Benchmark for C16H12CdN10S2 (P-1)

### Volume
| source | value | notes |
|---|---|---|
| r2SCAN+rVV10 | 11.38 Å³/atom | calculated |
| expt. | 12.01 Å³/atom | 294 K, diffraction |